[HSE06@PBE] cubic barium metastannate: calculated VBM–CBM gap = 2.56 eV [expt.: band gap 2.99 eV (cubic perovskite, single crystal, 298 K, indirect, melt-grown, undoped, optical absorption)]
[GGA-PBEsol] NaLi2CuO2 (I4mm, #107), (001) biaxial strain, ε = +1.5%: V/N = 11.8 Å^3/atom
[optB88-vdW] W2Ti2SeSTe6 (Pm, #6), (001) biaxial strain, ε = +0.75%: density of states within about 0.4 eV of the Fermi energy = 0.396 states/eV per atom, energy relative to the unstrained structure = 1.175 meV/atom, direction-averaged in-plane stress σ_ip (positive for tension) = 0.992 GPa
[LDA] CoNiCu (P3m1): lattice parameter along the a axis = 2.435 Å, c = 6.026 Å, mass per unit volume = 9.724 g/cm3, mean nearest-neighbour (NN) spacing = 2.407 Å, d_min(Ni–first shell) = 2.393 Å, longest Ni–neighbour distance in the first coordination sphere = 2.479 Å
[LDA] copper (Cu) (I4/mmm, #139): V/N = 10.9 Å^3/atom [expt.: Cu (Fm-3m): volume 11.49 Å³/atom (180 K, diffraction)]
[HSE06@PBE] MgCdSSe (Pmm2), -1% uniaxial strain along [010]: calculated VBM–CBM gap = 2.58 eV
[PBE+D3(BJ)] Ga2SeS (R3m), at 4.5 GPa: lattice parameter along the a axis = 3.614 Å, c = 22.14 Å, mass per unit volume = 4.982 g/cm3, mean nearest-neighbour (NN) spacing = 2.381 Å, d_min(Ga–first shell) = 2.346 Å, longest Ga–neighbour distance in the first coordination sphere = 2.425 Å
[r²SCAN] Sr4CuCoN4 (C2/m, #12), (001) biaxial strain, ε = +0.5%: longest Co–neighbour distance in the first coordination sphere = 1.670 Å, strain perpendicular to the (001) plane = -0.412 %
[GGA-PBEsol] In2GeHfO7 (Cm, #8), (001) biaxial strain, ε = +1.5%: electron band mass = 0.36 m₀
[GGA-PBE] BaMgC2O6 (R-3m), +2.25% biaxial strain in the (10-10) plane: electron band mass = 0.96 m₀
[PET-OMat-S (machine-learned potential)] WC-type niobium(III) nitride, (10-10) biaxial strain, ε = -3.6%: lowest zone-centre optic mode frequency (negative when imaginary) = 559.2 cm⁻¹
[GGA-PBEsol] Fe2PdNi (P3m1, #156), at 15 GPa: lattice parameter along the a axis = 2.503 Å, c = 7.912 Å, mass per unit volume = 10.71 g/cm3, mean nearest-neighbour (NN) spacing = 2.360 Å, d_min(Pd–first shell) = 2.503 Å, longest Pd–neighbour distance in the first coordination sphere = 2.584 Å